Calculated properties

Ba3Ni2O6 (I4/mmm) | DFT-LDA | net magnetic moment μ 0.13 Bohr magnetons per atom
BaFeSbO6 (P312), spins alternating (10-11) planes | r²SCAN | net magnetic moment μ 0.00 Bohr magnetons per atom
Y3FeIn5 (P-62m) | HSE (remark: not the ground state) | net magnetic moment μ 0.35 Bohr magnetons per atom
Co-Ni-Fe compound CoNi4Fe3 (I4/mmm, no. 139) | rev-vdW-DF2 (remark: doubtful) | net magnetic moment μ 1.48 Bohr magnetons per atom
Sr2FeIr4Ge3 (P-4m2), on the lattice of Ca2FeIr4Ge3 | GGA-PBEsol | net magnetic moment μ 0.31 Bohr magnetons per atom
Fe-Ir-Co compound Fe3Ir3Co8 (Cmmm, no. 65), under uniaxial strain of +1.5% in the [010] direction | r²SCAN | net magnetic moment μ 1.85 Bohr magnetons per atom
I1 Nd1 O1 (P4/nmm, no. 129), at the lattice parameters of NdOAt | HSE06+D3(BJ) | net magnetic moment μ 1.00 Bohr magnetons per atom
yttrium iron boride YFeB (P4/nmm, no. 129) | PBEsol+SOC | net magnetic moment μ 0.25 Bohr magnetons per atom
Ba2 Cu2 Ni1 O2 Se2 (I4/mmm, no. 139) | MS1 | net magnetic moment μ 0.04 Bohr magnetons per atom
C1 Mn2 Sb1 (P6_3/mmc, no. 194) | SCAN | net magnetic moment μ 1.30 Bohr magnetons per atom
sodium lithium molybdenum oxide NaLi2MoO4 (P-42_1m, no. 113) | GGA-PBEsol | net magnetic moment μ 0.09 Bohr magnetons per atom
Co-Ni-Cu-Al compound CoNi2Cu3Al6 (Pm, no. 6) | HSE | net magnetic moment μ 0.08 Bohr magnetons per atom
strontium lanthanum manganese oxide Sr2LaMn2O7 (I4mm, no. 107), spin-polarized, FM | r²SCAN | net magnetic moment μ 0.58 Bohr magnetons per atom
Zr-Fe-Rh compound Zr2FeRh (Cmmm, no. 65) | r²SCAN | net magnetic moment μ 0.23 Bohr magnetons per atom
Mo-Fe-Au compound MoFe4Au (F-43m, no. 216) | DFT-LDA (remark: doubtful) | net magnetic moment μ 0.93 Bohr magnetons per atom
Y2FeC2 (C2/m), +3% biaxial strain in the (001) plane, other dimensions held | r²SCAN (remark: doubtful: the cells may be in different spin or electronic states, so their differences needn't come from the stated change) | net magnetic moment μ 0.31 Bohr magnetons per atom
Nb-Ni-Co compound NbNi4Co (F-43m, no. 216) | DFT-LDA | net magnetic moment μ 0.27 Bohr magnetons per atom
Cu2ZnVS4 (I-42m) | HSE | net magnetic moment μ 0.12 Bohr magnetons per atom
Ru-Rh-Co compound Ru3RhCo6 (P3m1, no. 156) | r²SCAN | net magnetic moment μ 1.01 Bohr magnetons per atom
Mo-Pt-Co compound MoPtCo6 (P4/mmm, no. 123) | OFR2 | net magnetic moment μ 0.83 Bohr magnetons per atom
Mn-Fe-Pt-Pd compound MnFePtPd (Imm2, no. 44) | DFT-LDA | net magnetic moment μ 0.00 Bohr magnetons per atom
Hf-Fe-Pd compound HfFePd6 (P4/mmm, no. 123), ε_biax = -2.4% in the (001) plane | HSE12s | net magnetic moment μ 0.57 Bohr magnetons per atom
Br2 Cu1 Fe1 I2 (P1, no. 1), ε_biax = +1% in the (010) plane | r²SCAN | net magnetic moment μ 0.00 Bohr magnetons per atom
chromium(III) oxychloride, two-dimensional (2D) nanosheet | HSE | net magnetic moment μ 1.00 Bohr magnetons per atom
Y-Fe-Cd compound YFeCd5 (P4/mmm, no. 123), ε_biax = +1.6% in the (110) plane | GGA-PBEsol (remark: not the ground state) | net magnetic moment μ 0.00 Bohr magnetons per atom
V-Pd compound VPd3 (Fmmm, no. 69), ε_biax = +2% in the (001) plane | TPSS | net magnetic moment μ 0.00 Bohr magnetons per atom
yttrium ruthenium oxide Y6RuO12 (R-3, no. 148) | DFT-LDA | net magnetic moment μ 0.11 Bohr magnetons per atom
Pt-Mn compound PtMn (P4/mmm, no. 123), under uniaxial strain of +2.25% in the [100] direction | DFT-LDA | net magnetic moment μ 0.00 Bohr magnetons per atom
magnesium ruthenium oxide MgRuO4 (I4_1/a, no. 88) | GGA-PBEsol | net magnetic moment μ 0.18 Bohr magnetons per atom
P1 Se1 U1 (P4/nmm, no. 129), under uniaxial strain of +0.8% in the [001] direction | DFT-LDA | net magnetic moment μ 0.65 Bohr magnetons per atom [observed: unstrained P1 Se1 U1 (I4/mmm): saturation moment per atom = 0.3433 μB (5 K, spontaneous moment from easy-axis magnetisation)]
Mn-Ga compound Mn3Ga (P6_3/mmc, no. 194) | rMGGAC (remark: not the ground state; doubtful: the cells may be in different spin or electronic states, so their differences needn't come from the stated change) | net magnetic moment μ 2.13 Bohr magnetons per atom [observed: Mn3Ga (D0_22, I4/mmm): saturation moment per atom = 0.1 μB]
thallium nickel aluminum fluoride TlNiAlF6 (P312, no. 149) | DD-RSH-CAM | net magnetic moment μ 0.22 Bohr magnetons per atom